DFT results

crystal  symmetry  case  theory  remark  result  observed
SrRhNi  Imma  -  SevenNet-0 (machine-learned potential)  without LO-TO splitting  top optical phonon 222 cm-1  -
NaLi2Sb  Amm2  -  LDA  -  energy of formation -0.50 eV/atom  -
Ba2CuPdSn6  Amm2  -  SOGGA11  -  density of states within about 0.4 eV of the Fermi level 0.360 states/eV per atom; energy of mixing from BaPdSn3 and BaCuSn3 in the I4mm structure -1.694 meV/atom  -
CaCoF6  R-3m  -  PBEsol+SOC  -  net moment 0.12 μB/atom  -
Ba4SnP  P4/mmm  -  MS2  -  calculated band gap 0.00 eV  -
BaPd2Sb  R-3m  -  HSE06  -  calculated band gap 0.00 eV  -
Ta2NbPt3Al6  Cmmm  -  MS2  doubtful: it includes the strain energy of another functional's geometry  energy of formation -0.62 eV/atom  -
BaV2O6  Pbam  at the lattice parameters of BaNb2O6  LAK  -  calculated smallest direct gap 2.110 eV  -
Zr2HfGa5  I4mm  -  r2SCAN  -  volume 17.7 Å³/atom  -
Cs3KLi2P2  Pm  sheared by +2.25% between the [001] and [010] axes  AM05  -  energy relative to the unstrained cell 0.350 meV/atom; shear stress 0.146 GPa  -
orthorhombic LaScO3  Pnma  +2.4% [010] uniaxial strain, lateral dimensions fixed  r2SCAN+D3(BJ)-ATM  -  lowest optical phonon at the zone centre (negative if imaginary) 90.53 cm⁻¹; mean electronic relative permittivity 4.617; long-wavelength refractive index (mean over directions) 2.149  LaScO3 (Pnma): refractive index 2.15 (film, ellipsometry at 400 nm)
TiZn  P4/nmm  -  r2SCAN+D3(BJ)-ATM  doubtful  density of states within about 0.2 eV of the Fermi level 0.811 states/eV per atom; mean Fermi velocity 2.776 10⁵ m/s  -
HfRhCuZn  I-4m2  -  HSE06  -  calculated band gap 0.00 eV  -
TlSiS3  P-31m  -  rev-vdW-DF2  -  energy of formation -0.47 eV/atom  -
VHfS4  P-6m2  -  r2SCAN+D3(BJ)  -  density of states within about 0.2 eV of the Fermi level 0.113 states/eV per atom; spin polarisation near the Fermi level 71.18 %; largest spin moment on one atom 1.113 μB  -
MgScPtRh  F-43m  -  r2SCAN  -  mean Fermi velocity 4.172 10⁵ m/s; shear modulus (Hill average) 42.51 GPa; Young's modulus (Hill average) 116.1 GPa; elastic constant C11 169.3 GPa; elastic constant C12 131.5 GPa; elastic constant C44 72.44 GPa  -
PdRh2  I4/mmm  -  PBEsol  -  density of states within about 0.2 eV of the Fermi level 1.732 states/eV per atom; mean Fermi velocity 3.453 10⁵ m/s; shear modulus (Hill average) 119.0 GPa; Young's modulus (Hill average) 309.5 GPa; elastic constant C11 427.6 GPa; elastic constant C12 152.1 GPa  -
SrCaPt2Zn  Imm2  -  PBEsol  -  bulk modulus 82 GPa  -
BaAgO2  Cmcm  -  mBEEF  doubtful: it includes the strain energy of another functional's geometry  energy of formation -1.50 eV/atom  -
CaMg2NP  P4/mmm  -  N12-SX  -  calculated smallest direct gap 1.013 eV  -
Zn3STe2  Imm2  -  HISS  -  calculated band gap 2.44 eV  -
Ca2PF  Pmmn  biaxial ε_∥ = +3%, (001) plane  MACE-MPA-0 (machine-learned potential)  -  energy relative to the unstrained cell 10.94 meV/atom; mean in-plane stress, positive in tension 2.640 GPa  -
SrCaSn3O8  Cm  -  PBEsol  -  energy of formation -2.19 eV/atom  -
Al2B3N4P  Imm2  -  PET-OMAD-S (machine-learned potential)  -  lowest optical phonon at the zone centre (negative if imaginary) 198.5 cm⁻¹  -